First-principles data

indium gallium oxide (InGaO2) (R-3m) | DFT (r2SCAN) | average volume per atom: 12.6 Å³/atom
yttrium hafnium nitride (Y2HfN3) (P-3m1) | DFT (r2SCAN) | average volume per atom: 13.4 Å³/atom
LiInSi2O6 (C2/c) | DFT (r2SCAN) | average volume per atom: 11.3 Å³/atom [experimental value: volume = 11.19 Å³/atom (diffraction)]
Ba2RuH6 (Fm-3m) | DFT (r2SCAN) | average volume per atom: 14.4 Å³/atom
Lu3RuO7 (Amm2) | DFT (r2SCAN) | average volume per atom: 12.2 Å³/atom
perovskite terbium orthochromite | r2SCAN+U | average volume per atom: 11.0 Å³/atom
iron vanadium selenide (Fe2VSe4) (C2/m) | r2SCAN+rVV10 | average volume per atom: 19.1 Å³/atom
chromium(III) metaphosphate (C2/c) | r2SCAN+U | average volume per atom: 12.3 Å³/atom [experimental value: CrP3O9 (Cc): volume = 11.86 Å³/atom (293 K, diffraction)]
Y5Ge4 (Cmce) | DFT (r2SCAN) | average volume per atom: 24.4 Å³/atom [experimental value: Y5Ge4 (Pnma): volume = 24.04 Å³/atom (298 K, diffraction)]
bismuth indium sulfide (BiInS2) (R-3m) | r2SCAN+rVV10 | average volume per atom: 25.4 Å³/atom
Cu3NbTeSe3 (R3m) | DFT (r2SCAN) | average volume per atom: 23.6 Å³/atom
NiV2O6 (C2/m) | r2SCAN+U | average volume per atom: 11.0 Å³/atom [experimental value: NiV2O6 (P-1): volume = 10.88 Å³/atom (diffraction)]
copper chromium sulfide (Cu3CrS4) (P-43m) | DFT (r2SCAN) | average volume per atom: 19.5 Å³/atom
bismuth orthotantalate (I41/a) | DFT (r2SCAN) | average volume per atom: 13.4 Å³/atom [experimental value: BiTaO4 (Pnna): volume = 13.72 Å³/atom (diffraction)]
clinopyroxene NaCrGe2O6 | r2SCAN+U | average volume per atom: 11.4 Å³/atom [experimental value: volume = 11.41 Å³/atom (295 K, diffraction)]
cadmium zinc telluride (CdZnTe2) (R3m) | r2SCAN+rVV10 | average volume per atom: 31.3 Å³/atom